1. Y8AgSc7O16(O2)8 in Cm: DFT (r2SCAN) formation energy -2.94 eV per atom
2. WFeGe in F-43m, (111) surface, no spin: DFT (r2SCAN) (remark: may be polar) E_surf 2.72 J m-2
3. InAsO4 in P2/c: r2SCAN+rVV10 splitting between the lowest and next conduction bands at the conduction band minimum 3.40 eV, minimum VB1–VB2 splitting over states near the VBM 0.00 eV, hole effective mass in the lightest direction 3.38 m_0, hole effective mass in the heaviest direction 6.70 m_0, energy separation between the VBM and the opposite-spin valence band edge 0.00 eV, splitting between the top two valence bands at the VBM 0.51 eV
4. dhcp aluminium in P6_3/mmc: DFT (r2SCAN) atomic volume 16.0 Å³ per atom; vs experiment: Al (Fm-3m): volume = 16.41 Å³/atom (diffraction)
5. Ba2AgO3 in Pbcm: DFT (r2SCAN) atomic volume 18.2 Å³ per atom
6. MnFe in Pmma, (100) slab: DFT (r2SCAN) E_surf 1.82 J m-2
7. K11Pt4(HSO3)4(SO3)4Br2Cl7 in P1, no spin: DFT (r2SCAN) atomic volume 19.0 Å³ per atom
8. RbTaMoSe2S2 in Pmm2: GLLB-SC calculated minimum direct gap minus fundamental gap from GLLB-SC 0.08 eV
9. Cs2Ge2SiO7 in P1, (001) surface: r2SCAN+rVV10 E_surf 0.28 J m-2
10. Lu2ZnGa2O7 in P6_3mc: DFT (r2SCAN) calculated band gap 2.89 eV
11. indium monoiodide in Cmcm: optB86b-vdW density 5.50 g/cm^3, energy above the lowest-energy combination of other phases -91 meV per atom; vs experiment: density = 5.32 g/cm³ (orthorhombic, 298 K)
12. PdSbO4 in P2_12_12: DFT (r2SCAN) magnetic moment 0.00 μB/atom
13. MgRuSb in F-43m, (210) slab: DFT (r2SCAN) E_surf 0.83 J m-2
14. Bi4TeSe5 in P-3m1: a fit to the RPA's screening (on r2SCAN's bands) range-separation parameter μ 1.16 Å⁻¹
15. LaNi2Ir3 in P6/mmm, (11-20) slab, no spin: DFT (PBEsol) E_surf 2.45 J m-2
16. Sc3MgNi4 in R-3m: DFT (r2SCAN) atomic volume 15.2 Å³ per atom